BaAgGa3 in I4mm, +2.4% biaxial strain in the (001) plane | BLYP | volume 26.5 Å³ per atom
hexagonal chromium disilicide, -1.5% (0001) biaxial strain | DFT-PBEsol | lowest optical phonon at the zone centre (negative if imaginary) 208.3 cm⁻¹ | mean lattice thermal conductivity at 300 K 30.54 W/(m K) | lattice thermal conductivity across the c axis at 300 K 29.53 W/(m K) | lattice thermal conductivity along the c axis at 300 K 32.56 W/(m K) | mean lattice thermal conductivity at 300 K with a single isotope of each element 32.69 W/(m K) [observed: unstrained CrSi2 (P6222): thermal conductivity = 6.28 W/(m K), thermal conductivity = 10.5 W/(m K) (single crystal, in the basal plane, 300 K, less the electrons' part), thermal conductivity = 14.5 W/(m K) (single crystal, along c, 300 K, less the electrons' part)]
Pt4AgTiCu4 in Pmmm | MACE-MPA-0 (machine-learned potential) | formation energy -0.34 eV per atom
Zr2VRe in R-3m | hybrid DFT (HSE06) | formation energy -0.38 eV per atom
nickel trifluoride (NiF3) in R-3c, cell parameters taken from PdF3 | hybrid DFT (HSE06) (remark: doubtful: it relaxed to a cell whose proportions differ from the given one's by over 8%) | net magnetic moment 0.25 μB per atom
SnGe4Se6 in C2/m | DFT (r2SCAN) | density of states within about 0.4 eV of the Fermi level 0.254 states/eV per atom | highest zone-centre vibration of the computed cell 205.2 cm⁻¹ | energy of mixing from Sn5Se6 and Ge5Se6 in the C2/m structure -13.11 meV/atom
Na2LiO3 in Cm | DFT (r2SCAN) | computed band gap 2.24 eV
cobalt phosphoselenide (CoPSe) in Pmn21 | optB86b-vdW (remark: doubtful: it includes the strain energy of another functional's geometry) | formation energy -0.49 eV per atom